DFT results

Calculations on the Rh2NpGe2(103) surface [I4/mmm] (top layer Rh, then Ge) with r²SCAN yield a tensile surface stress τ averaged over in-plane directions of -0.6 N/m.
Calculations on Mg on Ga's site next to a vacancy of Ga in zinc-blende GaP [F-43m] with r²SCAN (remark: Mg_Ga–v_Ga can rearrange into a lower defect) yield a ΔE relative to the closest pair (lowest found, q = -4, d = 5.45 Å) of -0.27 eV.
With r2SCAN+rVV10, we obtain for Cd3Se2S [Cc] a cell volume per atom of 27.2 Å^3/atom.
With HSE06, we obtain for the ordered Mg0.75Hg0.25Te(210) surface [P-43m] (top layer half a plane of Mg, then half a plane of Te, Mg (out of MgHg) and 2 Te, from the bulk band edges) an IP of 6.41 eV.
Calculations on Ba on the In site in InBa3Se4Br [I4/mcm] with HSE06 yield a (3+/+) thermodynamic transition level above the valence band edge of 0.62 eV, a (3+/+) thermodynamic transition level below the conduction band edge of 2.53 eV, a (+/-) thermodynamic transition level above the valence band edge of 1.00 eV and a (+/-) thermodynamic transition level below the conduction band edge of 2.15 eV.
With r2SCAN with HSE06 band edges, we obtain for Y vacancy in YB3O6 [Ibam] (in the growth that favours it most) an energy of formation for net charge +2 with the electron chemical potential at the VBM of 5.46 eV, an energy of formation for net charge +1 with the electron chemical potential at the VBM of 5.18 eV, an energy of formation for net charge 0 with the electron chemical potential at the VBM of 7.15 eV, an energy of formation for net charge -1 with the electron chemical potential at the VBM of 8.83 eV, an energy of formation for net charge -2 with the electron chemical potential at the VBM of 9.78 eV and an energy of formation for net charge -3 with the electron chemical potential at the VBM of 12.62 eV.
With r2SCAN with HSE06 band edges, we obtain for a vacant O site in Al14Mg3O24 [Cm] (Wyck. 2a, frac. coords. 0.27 0 0.63, most defect-favoring growth limit) (remark: further charges may be stable) a formation energy for E_F in the middle of the band gap of 0.80 eV.
With r2SCAN+rVV10, we obtain for Ta2BSe2 [R-3m] a cell volume per atom of 17.8 Å^3/atom.
Calculations on the L12 SnPt3(100) surface (top layer half a plane of PtSn, then 2 Pt) with r²SCAN yield an outward relaxation of surface Pt atoms relative to the slab center of -0.33 Å and an outward relaxation of surface Sn atoms relative to the slab center of -0.21 Å.
With r2SCAN with HSE06 band edges, we obtain for F at the O position in witherite (BaCO3) [Pnma] (Wyckoff position 8d at (0.08, 0.04, 0.82), chemical potential limit that minimizes the defect formation energy) an energy of formation for net charge +1 with the electron chemical potential at the VBM of -1.05 eV, an energy of formation for net charge 0 with the electron chemical potential at the VBM of 2.32 eV and an energy of formation for net charge -1 with the electron chemical potential at the VBM of 6.01 eV.
With r2SCAN with HSE06 band edges, we obtain for a vacant Dy site in Dy2OS2 [Pnma] (4c site at fractional coordinates (0.16, 0.25, 0.76), growth optimized for forming this defect) (remark: further charges may be stable) an energy of formation for net charge +3 with the electron chemical potential at the VBM of 1.20 eV, an energy of formation for net charge +2 with the electron chemical potential at the VBM of 1.86 eV, an energy of formation for net charge +1 with the electron chemical potential at the VBM of 2.16 eV, an energy of formation for net charge 0 with the electron chemical potential at the VBM of 3.80 eV, an energy of formation for net charge -1 with the electron chemical potential at the VBM of 4.66 eV and an energy of formation for net charge -3 with the electron chemical potential at the VBM of 6.84 eV.
Calculations on a randomly substituted solid solution of Ta2.875Ru0.125N5 [Cmcm] with r²SCAN yield an enthalpy of formation of -1.18 eV per atom.
With r2SCAN+rVV10, we obtain for the (101) surface of anti-Ruddlesden-Popper Ba4Sb2O [I4/mmm] (ending in half a plane of BaO over Ba) a surface energy γ of 0.63 J/m^2.
Calculations on O vacancy in ZnAlON [Pmc21] with HSE06 (remark: further charges may be stable) yield a (2+/0) thermodynamic transition level above the valence band edge of 1.36 eV and a (2+/0) thermodynamic transition level below the conduction band edge of 2.08 eV.
With HSE06, we obtain for the pyrochlore In2Si2O7(110) surface (top layer half a plane of InSi, then 2 O, from the bulk band edges) an IP of 7.10 eV.
With r2SCAN with HSE06 band edges, we obtain for a Bi interstitial in GaBi25O39 [P1] (optimal growth conditions for forming the defect) (remark: further charges may be stable) a formation energy for E_F in the middle of the band gap of 1.44 eV.
Calculations on a self-trapped hole in Y4Zr3O12 [P-1] with r²SCAN yield a self-trapping energy of 0.74 eV, an energy level above the valence band maximum of 2.06 eV and a lattice distortion energy of 1.32 eV.
With HSE06, we obtain for Gd on Li's site in LiBO2 [I-42d] (remark: 4f levels left out) a (2+/0) thermodynamic transition level above the valence band edge of 6.36 eV, a (2+/0) thermodynamic transition level below the conduction band edge of 2.85 eV, a (0/-) thermodynamic transition level above the valence band edge of 7.67 eV, a (0/-) thermodynamic transition level below the conduction band edge of 1.54 eV, a (-/2-) thermodynamic transition level above the valence band edge of 8.19 eV and a (-/2-) thermodynamic transition level below the conduction band edge of 1.02 eV.
Calculations on Mn at the Nb position in NbAlBa2O6 [Fm-3m] with r2SCAN with HSE06 band edges yield a number of unpaired electrons in the +2 charge state of 2, a number of unpaired electrons in the -1 charge state of 3, a number of unpaired electrons in the -2 charge state of 4 and a number of unpaired electrons in the -3 charge state of 5.
With r²SCAN, we obtain for the (100) surface of Ba3Mg7In4 [C2/m] (ending in Ba over Mg) an outward relaxation of surface Ba atoms relative to the slab center of 0.06 Å.
With HSE06, we obtain for the ThSe2(001) surface [Pnma] (top layer Se, then Th, from the bulk band edges) an IP of 5.00 eV.
Calculations on Al at the Be position in BeMgSe2 [I-42d] (optimal growth conditions for forming the defect) with r2SCAN with HSE06 band edges (remark: further charges may be stable) yield an energy of formation for net charge +1 with the electron chemical potential at the VBM of -2.01 eV and an energy of formation for net charge -1 with the electron chemical potential at the VBM of 4.80 eV.
Calculations on the AsPO4(100) surface [Pnma] (top layer O (out of PO), then P (out of PO) and 2 O) with r2SCAN+rVV10 yield a surface energy γ of 0.53 J/m^2.
Calculations on a randomly substituted solid solution of GeS0.5Se0.5 [Pnma] with HSE06 yield a theoretical band gap including spin-orbit coupling of 1.50 eV and a theoretical band gap bowing parameter of 0.05 eV. Experimentally, undoped GeS0.5Se0.5 (alloy, Pnma) has a band gap of 1.38 eV (polarised absorption and photoreflectance).
With r²SCAN, we obtain for the hcp Ni(0001) surface [P63/mmc] (top layer Ni, then Ni) a tensile surface stress τ averaged over in-plane directions of 1.9 N/m.
Calculations on interstitial F in perovskite KMgF3 [Pm-3m] with r2SCAN with HSE06 band edges yield a free-to-bound emission linewidth at 300 K (electron capture in charge state 0) of 1.06 eV.
With r²SCAN, we obtain for the RuZr3O(001) surface [Cmcm] (top layer half a plane of O, then Zr) a tensile surface stress τ averaged over in-plane directions of -0.6 N/m.
Calculations on Mg vacancy hopping in V2Mg3O8 [Cmce] (ion charge: 2, path: the easiest) with HSE06 on a learned potential's paths yield an activation barrier for hopping of 1.05 eV.
With r2SCAN+rVV10 with HSE06 band edges, we obtain for an As interstitial in SbAs3Se6 [P21/m] (optimal growth conditions for forming the defect) (remark: further charges may be stable) an energy of formation for net charge +3 with the electron chemical potential at the VBM of -0.44 eV, an energy of formation for net charge +2 with the electron chemical potential at the VBM of 0.25 eV, an energy of formation for net charge +1 with the electron chemical potential at the VBM of 1.05 eV and an energy of formation for net charge 0 with the electron chemical potential at the VBM of 1.99 eV.
With DD-RSH-CAM, we obtain for N at the O position in ZnAgAsO4 [I-4] a (+/0) thermodynamic transition level above the valence band edge of 0.88 eV, a (+/0) thermodynamic transition level below the conduction band edge of 3.96 eV, a (0/-) thermodynamic transition level above the valence band edge of 2.74 eV and a (0/-) thermodynamic transition level below the conduction band edge of 2.10 eV.
Calculations on the Cu3SmBa2O6(103) surface [P4/mmm] (top layer O, then O and O) with r²SCAN yield a surface energy γ of 0.91 J/m^2.
With HSE06, we obtain for the AlZn2CuS4(001) surface [I-42m] (top layer half a plane of Zn, then 2 S, from the bulk band edges) an IP of 5.80 eV.